Ba2HfPbO6 in I4/m
functional: GGA-PBEsol
calculated band gap: 2.3 eV

Ta<sub>7</sub>Fe<sub>6</sub> in R-3m, +1.6% (0001) biaxial strain, out-of-plane dimension fixed
functional: GGA-PBEsol
mean distance to the nearest neighbour: 2.561 Å
shortest distance from Ta to its first shell of neighbours: 2.541 Å
longest distance from Ta to its first shell of neighbours: 3.160 Å

Ti<sub>3</sub>MoSi<sub>8</sub> in P2/m
functional: GGA-PBE
density of states within about 0.4 eV of the Fermi level: 0.560 states/eV per atom

Fe<sub>3</sub>Co<sub>2</sub>Ni<sub>2</sub> in Cm
functional: GGA-PBEsol
volume: 11 Å³ per atom

tetragonal BaTiO3 in P4mm
functional: GW (G₀W₀@LDA)
calculated band gap: 3.4 eV
observed: band gap = 3.55 eV (polycrystal, optical band gap)

SnCSe<sub>4</sub> in C2/m
functional: GGA-PBEsol
mean distance from the Se site to its first shell of neighbours: 2.142 Å

Au<sub>3</sub>AgSn<sub>4</sub> in R3, biaxially strained by -0.5% in the (0001) plane
functional: PET-OMAD-S (machine-learned potential)
energy relative to the unstrained cell: 0.276 meV/atom
mean in-plane stress, positive in tension: -0.411 GPa

thorutite (ThTi<sub>2</sub>O<sub>6</sub>)
functional: GGA-PBEsol
lowest optical phonon at the zone centre (negative if imaginary): 107.9 cm⁻¹

HfSi<sub>3</sub>C<sub>2</sub>Ge<sub>2</sub> in Pm
functional: SevenNet-l3i5 (machine-learned potential)
volume: 16 Å³ per atom

Ag<sub>2</sub>AuSn in P3m1
functional: DFT-LDA
mean Fermi velocity: 10.01 10⁵ m/s

VMo<sub>2</sub>TaC<sub>4</sub> in R3m, -4.5% (10-10) biaxial strain, out-of-plane dimension fixed
functional: GGA-PBE
density of states within about 0.2 eV of the Fermi level: 0.481 states/eV per atom
energy relative to the unstrained cell: 110.9 meV/atom
mean in-plane stress, positive in tension: -42.67 GPa

InGaY<sub>2</sub>N<sub>4</sub> in P-42m
functional: HSE
calculated band gap: 1.6 eV

In6GaN7 in R3m
functional: SevenNet-0 (machine-learned potential)
bulk modulus: 118 GPa

Ni<sub>2</sub>InBi in Pmn2<sub>1</sub>, +4.5% (010) biaxial strain, out-of-plane dimension fixed
functional: PET-OMAD-S (machine-learned potential)
energy relative to the unstrained cell: 44.08 meV/atom
mean in-plane stress, positive in tension: 8.234 GPa

CoPt in P4/mmm, on the lattice of PdPt
functional: GGA-PBEsol
density of states within about 0.2 eV of the Fermi level: 1.298 states/eV per atom
mean Fermi velocity: 3.247 10⁵ m/s
spin polarisation near the Fermi level: -69.38 %
largest spin moment on one atom: 2.015 μB
observed: CoPt (P4/mmm): ordered moment = 1.7 μB (for Co, on a powder)

fergusonite YNbO<sub>4</sub> in C2/c
functional: GGA-PBEsol
energy of formation: -3.3 eV per atom